DFT results

cubic NbPtIn (#216) was studied in DFT (PBEsol), where its volume equals 19.8 Å3/atom.
Within BEEF-vdW, monoclinic Al$_2$SSe$_2$ (#9) is found to have a volume of 25.2 Å3/atom.
orthorhombic Sr$_2$Y$_2$AgAuSe$_6$ (#38) was studied in HSE06 hybrid DFT, where its volume equals 25.6 Å3/atom.
Within r2SCAN meta-GGA, triclinic LuMoO$_4$F (#2) is found to have a volume of 15.7 Å3/atom.
Within PBEsol0, Ga3AlNAs3 (Pmm2) is found to have a volume of 19.0 Å3/atom.
HfTiMoPd (F-43m) was studied in HSE06 hybrid DFT, where its volume equals 16.6 Å3/atom.
orthorhombic Ti$_6$SnPb (#38) was studied in r2SCAN+SOC, where its volume equals 18.0 Å3/atom.
Within MS-PBEl, cubic TiVCr$_4$ (#216) is found to have a volume of 12.7 Å3/atom.
rhombohedral LaNiSi$_2$ (#160) was studied in HSE06 hybrid DFT, where its volume equals 18.6 Å3/atom.
Within DFT (PBEsol), CaCo2SiGe (I4mm) is found to have a volume of 15.0 Å3/atom.
orthorhombic sulphuryl chloride (SO$_2$Cl$_2$) (#43) (2 GPa) was studied in PET-OMat-S+D3(BJ) (machine-learned potential), where its volume equals 18.9 Å3/atom.
Within DFT (PBEsol), Al2PSb (P-4m2) (-1% biaxial strain in the (110) plane) is found to have a volume of 24.2 Å3/atom.
Within HSE06+D3, trigonal Hf$_2$PtS$_6$ (#164) (under uniaxial strain of -2% in the [11-20] direction) is found to have a volume of 21.1 Å3/atom.
Within MACE-MPA-0 (machine-learned potential), GaTaO4 (C2/m) is found to have a volume of 12.9 Å3/atom.
LaNiSb (P63/mmc) was studied in DFT (PBEsol), where its volume equals 22.9 Å3/atom.
Within DFT (PBEsol), orthorhombic CdZn$_3$Se$_3$Te (#25) (under uniaxial strain of -1.2% in the [010] direction) is found to have a volume of 25.0 Å3/atom.
Within HSE06 hybrid DFT, trigonal Ta$_2$W$_2$MoN$_5$ (#156) is found to have a volume of 10.3 Å3/atom.
Within PET-OMAD-S (machine-learned potential), Pt2SiGe (Pmc21) is found to have a volume of 15.5 Å3/atom.
Within r2SCAN meta-GGA, tetragonal In$_5$PAs$_4$ (#119) (biaxial ε$_∥$ = +2.4%, (001) plane) is found to have a volume of 28.5 Å3/atom.
cubic BAs (F-43m) was studied in r2SCAN meta-GGA, where its volume equals 13.7 Å3/atom. As measured, it has a volume of 13.63 Å³/atom (diffraction).
MgCu5 (P-62m) was studied in r2SCAN+D3(BJ), where its volume equals 12.1 Å3/atom.
trigonal Hg$_3$Se$_2$Te (#156) was studied in DFT (PBEsol), where its volume equals 30.8 Å3/atom.
Within DFT (PBEsol), FeBe3 (P4/mmm) (remark: not the ground state) is found to have a volume of 8.2 Å3/atom.
Within DFT (PBEsol), Rb2LiBi (Cmcm) (+2% biaxial strain in the (001) plane) is found to have a volume of 41.1 Å3/atom.
trigonal NiCo$_2$Ge$_2$ (#156) was studied in r2SCAN+rVV10, where its volume equals 12.5 Å3/atom.
Within PET-OMat-S+D3(BJ) (machine-learned potential), rhombohedral selenium (Se) (#148) is found to have a volume of 25.9 Å3/atom. Experiment gives Se (R-3) a volume of 27.51 Å³/atom (diffraction).
ferroelectric LiTaO3 (R3c) was studied in vdW-DF-cx, where its volume equals 10.6 Å3/atom. Experimentally, LiTaO3 (R3c) has a volume of 10.56 Å³/atom (diffraction).
orthorhombic Cd$_5$S$_2$Se$_2$Te (#44) was studied in DFT (PBEsol), where its volume equals 27.8 Å3/atom.
ScInAl2N4 (P-4m2) was studied in DFT-LDA, where its volume equals 12.2 Å3/atom.
ScHfZn4 (P4/mmm) was studied in HSE06 hybrid DFT, where its volume equals 17.1 Å3/atom.
tetragonal Ga$_2$AlNP$_2$ (#119) (under uniaxial strain of +3% in the [001] direction) was studied in DFT (PBEsol), where its volume equals 17.1 Å3/atom.
ScHfTaO6 (P42nm) was studied in r2SCAN+D3(BJ)-ATM, where its volume equals 12.0 Å3/atom.